At the HSE06+D3 level, C22H17N [C2] shows a calculated E_gap of 3.72 eV.
Experiment gives SnSe2 (P-3m1) a volume of 25.74 Å³/atom (diffraction). At the r²SCAN level, SnSe2 [Pbca, orthorhombic] (remark: doubtful) shows an atomic volume of 29.7 Å3/atom.
Experimentally, unstrained NbPt3 (P21/m) has a volume of 15.35 Å³/atom (diffraction). According to PET-MAD-S 1.6 (machine-learned potential), NbPt3 [Pmmn, orthorhombic] (-1% biaxial strain parallel to (100)) has an atomic volume of 15.5 Å3/atom.
At the SCAN+rVV10 level, ReB3 [R-3m] (-3% biaxial strain in the (0001) plane) shows an atomic volume of 8.7 Å3/atom.
At the GGA-PBEsol level, Ba4SbBr5 [C2/m, monoclinic] (remark: without LO-TO splitting) shows a highest phonon wavenumber at q = 0 (without LO–TO splitting) of 122 1/cm.
At the OFR2 level, HfCu4Zn [F-43m, cubic] shows a DOS near EF (about ±0.2 eV) of 0.185 states/eV per atom.
At the HSE level, Mn2V3AlS8 [R-3m, rhombohedral] shows a calculated E_gap of 1.46 eV.
At the HSE level, As4N6O [Pnnm] (on the lattice of P4N6O) shows an average nearest-neighbour interatomic distance of 1.685 Å and an average As-site bond length (4 nearest neighbors) of 1.706 Å.